{"formula": "La₁₂GaSi₅", "sg": "#71", "xc": "r2SCAN+rVV10", "bulk modulus K [GPa]": 44}
{"formula": "K₂CuNbO₃Te", "sg": "#129", "xc": "DFT-r2SCAN", "bulk modulus K [GPa]": 60}
{"formula": "AgCuGa₂Te₂Se₂", "sg": "#5", "xc": "r2SCAN+rVV10", "bulk modulus K [GPa]": 59}
{"formula": "RuB2", "sg": "P63/mmc", "xc": "DFT-r2SCAN", "bulk modulus K [GPa]": 307, "observed": "RuB2 (Pmmn): bulk modulus 281 GPa (X-ray diffraction under pressure)"}
{"formula": "La3Se4", "sg": "I-43d", "xc": "DFT-r2SCAN", "bulk modulus K [GPa]": 68}
{"formula": "Co₂CrN₃", "sg": "#44", "xc": "DFT-r2SCAN", "bulk modulus K [GPa]": 179}
{"formula": "Lu3CuSiSe7", "sg": "P63", "xc": "DFT-r2SCAN", "bulk modulus K [GPa]": 59}
{"formula": "hexagonal CoNiP", "sg": "P-62m", "xc": "DFT-r2SCAN", "bulk modulus K [GPa]": 237}
{"formula": "RbCu₉Sn₄", "sg": "#166", "xc": "r2SCAN+rVV10", "bulk modulus K [GPa]": 66}
{"formula": "Ba₂Sr₃O(O₂)₄", "sg": "#12", "xc": "DFT-r2SCAN", "bulk modulus K [GPa]": 81}
{"formula": "antimony arsenide (SbAs)", "sg": "#160", "xc": "r2SCAN+D4", "bulk modulus K [GPa]": 43}
{"formula": "BaRh5Sb3", "sg": "Cmcm", "xc": "r2SCAN+rVV10", "bulk modulus K [GPa]": 133}
{"formula": "hafnium(IV) fluoride (HfF₄)", "sg": "#160", "xc": "r2SCAN+rVV10", "bulk modulus K [GPa]": 100}
{"formula": "Ti2CdN", "sg": "C2/m", "xc": "DFT-r2SCAN", "bulk modulus K [GPa]": 140}
{"formula": "hafnium digermanide (HfGe₂)", "sg": "#180", "xc": "r2SCAN+rVV10", "bulk modulus K [GPa]": 130}
{"formula": "Sc₆Mg₂B₈F", "sg": "#156", "xc": "DFT-r2SCAN", "bulk modulus K [GPa]": 114}
{"formula": "scandium aluminate perovskite", "sg": "#62", "xc": "DFT-r2SCAN", "bulk modulus K [GPa]": 229, "observed": "bulk modulus 218 GPa (orthorhombic perovskite, 298 K)"}
{"formula": "Li₂B₃C₂N", "sg": "#63", "xc": "DFT-r2SCAN", "bulk modulus K [GPa]": 147}
{"formula": "Y₁₂Hf₁₁WN₂₄", "sg": "#164", "xc": "DFT-r2SCAN", "bulk modulus K [GPa]": 225}
{"formula": "Os4GeSi5", "sg": "P21212", "xc": "DFT-r2SCAN", "bulk modulus K [GPa]": 235}
{"formula": "Li2MgO2", "sg": "P63/mmc", "xc": "r2SCAN+rVV10", "bulk modulus K [GPa]": 102}
{"formula": "Y₂SiPoO₄", "sg": "#57", "xc": "DFT-r2SCAN", "bulk modulus K [GPa]": 116}
{"formula": "Re₄CN", "sg": "#187", "xc": "DFT-r2SCAN", "bulk modulus K [GPa]": 423}
{"formula": "LuTi₇N₈", "sg": "#225", "xc": "DFT-r2SCAN", "bulk modulus K [GPa]": 278}